Computed values

Compound; Symmetry; Case; Theory; Remark; Highest zone-center phonon [cm-1]; experiment
intermetallic Hf3Mg2; No. 166; -; r²SCAN; without LO-TO splitting; 307; -
Mg2SnSiN4; No. 121; pressurized to 8 GPa; r²SCAN+D3(BJ); without LO-TO splitting; 839; -
intermetallic TiNi2Al; No. 194; -; SevenNet-0 (machine-learned potential); without LO-TO splitting; 325; -
I2Br; No. 5; uniaxial [010] strain of +3%, laterally clamped; HSE06+D3; "doubtful: it relaxed to a cell whose proportions differ from the given one's by over 8%; without LO-TO splitting"; 177; -
SrCuAsF; No. 129; shear strain of +3.38% between the [100] and [001] directions; r²SCAN; without LO-TO splitting; 296; -
CuCd2GaSe4 (copper cadmium gallium selenide); No. 82; biaxially strained by -2.4% in the (110) plane; SevenNet-l3i5 (machine-learned potential); without LO-TO splitting; 229; -
ZnGe2O5; No. 15; -; SevenNet-0 (machine-learned potential); without LO-TO splitting; 817; -
NaAcSbH; No. 187; uniaxially strained by -1% along [0001]; rVV10; without LO-TO splitting; 837; -
Li2PbSe3; Imm2; -; HSE06; without LO-TO splitting; 350; -
α-germanium(II) selenide; -; -; rVV10; without LO-TO splitting; 209; GeSe (gamma, hexagonal layered, P63mc): highest zone-centre phonon = 269 cm⁻¹ (Raman spectroscopy)
SrMgSb (strontium magnesium antimonide); No. 139; -; HSE06; without LO-TO splitting; 228; -
AlSb; P63/mmc; +2% biaxial strain in the (0001) plane; HSEsol; without LO-TO splitting; 323; unstrained AlSb (F-43m): highest zone-centre phonon = 319 cm⁻¹ (infrared reststrahlen reflectivity)